Calculated properties

* Li7Mn4CoO12 [C2], +1% biaxial strain in the (001) plane: GGA-PBEsol (remark: not the ground state) calculated bandgap energy 0.0 eV
* Ti₂NF₂Cl [Pmmm, #47]: r2SCAN+rVV10 calculated bandgap energy 0.0 eV
* Ge₅Si₇ [P3m1, #156], +2% [1-100] uniaxial strain: GFN1-xTB (tight binding) (remark: doubtful: so small a gap may close between the k-points) calculated bandgap energy 0.1 eV
* Sn₂GeSi [P-4m2, #115], at 3 GPa: HSE calculated bandgap energy 0.7 eV
* Pb₃Zn [Fm-3m, #225]: GGA-PBEsol calculated bandgap energy 0.0 eV
* Hg2ZnTe3 [C2], +1% biaxial strain in the (001) plane: GGA-PBE calculated bandgap energy 0.7 eV
* MoWS₃Se [P3m1, #156], under biaxial strain of -1.6% in the (0001) plane: PBEsol0 calculated bandgap energy 1.9 eV
* Ge₂SSe [Pmc2₁, #26], (001) plane strained biaxially by +3%, remaining dimensions unchanged: PBE0@PBE calculated bandgap energy 2.4 eV; vs experiment: unstrained Ge2SSe (alloy, Pnma): band gap 1.38 eV (polarised absorption and photoreflectance)
* Co2Cu [I4/mmm]: r2SCAN+rVV10 calculated bandgap energy 0.0 eV
* calomel (HgCl), (100) plane strained biaxially by +2%, remaining dimensions unchanged: r2SCAN+D3(BJ) calculated bandgap energy 2.8 eV; vs experiment: unstrained HgCl (I4/mmm): band gap 3.5 eV
* TiWMoNbO₈ [Pm, #6]: AM05 calculated bandgap energy 0.0 eV
* Sn5S2Se3 [R-3m], -3% uniaxial strain along [100]: HSE calculated bandgap energy 0.0 eV
* LaSb₅O₁₂ [R-3m, #166]: optB88-vdW calculated bandgap energy 3.2 eV
* BaSiO3 [Amm2]: AM05 calculated bandgap energy 3.1 eV
* Al₂NP [R3m, #160], under biaxial strain of +2% in the (11-20) plane: GGA-PBE calculated bandgap energy 0.0 eV
* RuTaSb [F-43m, #216]: GW (G₀W₀@PBE) calculated bandgap energy 0.8 eV
* AlGa₂PAs₂ [P3m1, #156]: HSE06@PBE calculated bandgap energy 1.9 eV
* InTlS₂-II, sheared by +2.25% between the [0001] and [11-20] axes: HSE06@PBE calculated bandgap energy 1.0 eV; vs experiment: unstrained InTlS2 (layered, C2/c): band gap 2.28 eV (fundamental absorption edge)
* AlSb: SCAN calculated bandgap energy 1.4 eV; vs experiment: band gap 1.63 eV (300 K)
* BaCsI₃ [Pnma, #62]: HSE06@PBE calculated bandgap energy 4.7 eV
* ZnO: PW91 calculated bandgap energy 1.0 eV; vs experiment: band gap 3.25 eV
* TiCaO₃ [R-3, #148]: GGA-PBEsol calculated bandgap energy 3.7 eV; vs experiment: TiCaO3 (perovskite): band gap 3.5 eV (approximate value)
* B20 OsSi: SCAN calculated bandgap energy 0.6 eV; vs experiment: band gap 0.34 eV (cubic)
* ZnCdMgO₃ [Cm, #8], +3% [001] uniaxial strain: HSE06@PBE calculated bandgap energy 2.4 eV